{"formula": "BN", "case": "2D form, under an in-plane biaxial strain of -1%", "xc": "GGA-PBEsol", "ionization energy [eV]": 5.8}
{"formula": "trigonal Cd3SeTe2", "sg": "No. 156", "case": "ordered P3m1 structure with 17% unlike-atom pairs", "xc": "r²SCAN", "remark": "doubtful: it includes the strain energy of another functional's geometry", "energy relative to the P3m1 order with 33% unlike pairs [meV/atom]": -1.254}
{"formula": "cubic Fe7Co", "sg": "No. 229", "xc": "PET-OMat-S (machine-learned potential)", "volume [Å³/atom]": 11}
{"formula": "tetragonal La2ScAlO6", "sg": "No. 123", "xc": "GGA-PBE", "formation energy [eV/atom]": -3.3}
{"formula": "hexagonal VReS4", "sg": "No. 187", "case": "+3% (0001) biaxial strain, out-of-plane dimension fixed", "xc": "LDA", "density of states within about 0.2 eV of the Fermi level [states/eV per atom]": 0.866}
{"formula": "orthorhombic Sr2TiSnO6", "sg": "No. 25", "xc": "r²SCAN", "formation energy [eV/atom]": -3.0}
{"formula": "SrCaTi2O6", "sg": "Cmmm", "case": "+1% biaxial strain in the (001) plane", "xc": "SevenNet-l3i5 (machine-learned potential)", "volume [Å³/atom]": 12}
{"formula": "trigonal InAl2N3", "sg": "No. 156", "case": "lattice parameters set to GaAl2N3 values", "xc": "HSE06@PBE", "computed band gap [eV]": 2.7}
{"formula": "monoclinic Bi3SbTe6", "sg": "No. 6", "case": "uniaxial strain ε = +1.2% along [100]", "xc": "HSE06", "computed band gap [eV]": 0.7}
{"formula": "monoclinic Na2GaAlO4", "sg": "No. 7", "xc": "GGA-PBEsol", "density [g/cm³]": 3.348, "mean distance to the nearest neighbour [Å]": 1.922, "lattice constant a [Å]": 5.272, "lattice constant b [Å]": 7.108, "lattice constant c [Å]": 5.471, "β of the conventional cell [°]": 90.08}
{"formula": "tetragonal SrSnTi2O6", "sg": "No. 123", "xc": "GGA-PBE", "mean electron effective mass [m_e]": 0.62}
{"formula": "Si3GeSn2", "sg": "Imm2", "xc": "r²SCAN", "longest distance from Ge to its first shell of neighbours [Å]": 2.606}
{"formula": "cubic Ta", "sg": "No. 229", "xc": "GGA-PBEsol", "elastic Debye temperature [K]": 261.4, "measured": "Debye temperature = 228 K (Bloch-Grüneisen fit to resistivity)"}
{"formula": "Si3P4", "sg": "P63/m", "case": "at 3 GPa", "xc": "GGA-PBE", "lattice constant a [Å]": 9.671, "lattice constant c [Å]": 3.646, "density [g/cm³]": 2.341, "mean distance to the nearest neighbour [Å]": 2.236, "shortest distance from P to its first shell of neighbours [Å]": 2.235, "longest distance from P to its first shell of neighbours [Å]": 2.243}
{"formula": "cubic K6NBr3", "sg": "No. 225", "xc": "PBE+D3", "remark": "doubtful: it includes the strain energy of another functional's geometry", "formation energy [eV/atom]": -0.9}
{"formula": "C54-TiSi2", "case": "+2.4% [010] uniaxial strain, lateral dimensions fixed", "xc": "GGA-PBE", "remark": "doubtful: the average over energy may be far from the value at the Fermi level itself, and can even change the other way", "density of states within about 0.2 eV of the Fermi level [states/eV per atom]": 0.383}
{"formula": "tetragonal Ti2Sn3O10", "sg": "No. 113", "xc": "r²SCAN", "mean electron effective mass [m_e]": 0.47}
{"formula": "Co2Cu", "sg": "P-3m1", "case": "+2% biaxial strain in the (0001) plane, other dimensions held", "xc": "GGA-PBEsol", "net magnetic moment [μB/atom]": 1.1}
{"formula": "orthorhombic ZrHfTi2Si4", "sg": "No. 47", "xc": "r²SCAN", "volume [Å³/atom]": 16}
{"formula": "rhombohedral MgZnO2", "sg": "No. 166", "xc": "GGA-PBEsol", "computed smallest direct gap [eV]": 2.189, "measured": "MgZnO2 (alloy, P63mc): band gap = 4.5 eV (film)"}
{"formula": "rhombohedral GeSi7", "sg": "No. 160", "case": "under biaxial strain of -1.5% in the (0001) plane", "xc": "GGA-PBEsol", "remark": "doubtful: the gap is so narrow that the bands may be inverted", "mean electron effective mass [m_e]": 0.27}
{"formula": "orthorhombic SrFe2ZrO6", "sg": "No. 44", "case": "under biaxial strain of +0.5% in the (001) plane", "xc": "MACE-MPA-0 (machine-learned potential)", "volume [Å³/atom]": 12}
{"formula": "monoclinic Mg4ZrSnO8", "sg": "No. 10", "case": "under biaxial strain of +4.5% in the (001) plane", "xc": "LAK", "mean electron effective mass [m_e]": 0.40}
{"formula": "B2 CoFe", "xc": "LDA", "volume [Å³/atom]": 11, "measured": "volume = 11.66 Å³/atom (diffraction)"}